MS2 gives GaAl3P4 [#215] a V/N of 21 Å³/atom. MACE-MPA-0 (machine-learned potential) gives Tl2CO [P3m1] a V/N of 19 Å³/atom. GGA-PBE predicts that Pb4TeSe3 [#221] has a V/N of 31 Å³/atom. GGA-PBEsol predicts that rock-salt LuS [Fm-3m] has a V/N of 19 Å³/atom. Experimentally, it has a volume of 19.21 Å³/atom (diffraction). vdW-DF-cx gives SnO [Pbcm] a V/N of 18 Å³/atom. In the lab, SnO (P4/nmm) shows a volume of 17.46 Å³/atom (diffraction). SevenNet-0 (machine-learned potential) predicts that MgSiN2 [#156] has a V/N of 11 Å³/atom. MACE-MPA-0 (machine-learned potential) gives Mn2Sb [#129] (remark: not the ground state) a V/N of 17 Å³/atom. In experiments on it, the volume is 18.17 Å³/atom (diffraction). LAK gives GaAlInScO6 [#146] a V/N of 11 Å³/atom. MACE-MPA-0 (machine-learned potential) gives low-cristobalite GaPO4 a V/N of 16 Å³/atom. Experimentally, it has a volume of 13.89 Å³/atom (diffraction). CHGNet 0.3.0 (machine-learned potential) predicts that Au [Fm-3m] has a V/N of 18 Å³/atom. Experimentally, it has a volume of 16.88 Å³/atom (293 K, diffraction). GGA-PBEsol gives C54 TiGe2 a V/N of 16 Å³/atom. In the lab, it shows a volume of 15.97 Å³/atom (diffraction). r²SCAN+D3(BJ) gives MoNbS2Se2 [#6] a V/N of 20 Å³/atom. GGA-PBE predicts that KCrS2 [R-3m] has a V/N of 21 Å³/atom. In experiments on it, the volume is 19.99 Å³/atom (diffraction). r²SCAN gives TiZrPb2O6 [#99] a V/N of 14 Å³/atom. MACE-MPA-0 (machine-learned potential) gives Sr2ZrTiO6 [I4/m] a V/N of 13 Å³/atom. PET-MAD-S 1.6 (machine-learned potential) gives B19 PtMo a V/N of 15 Å³/atom.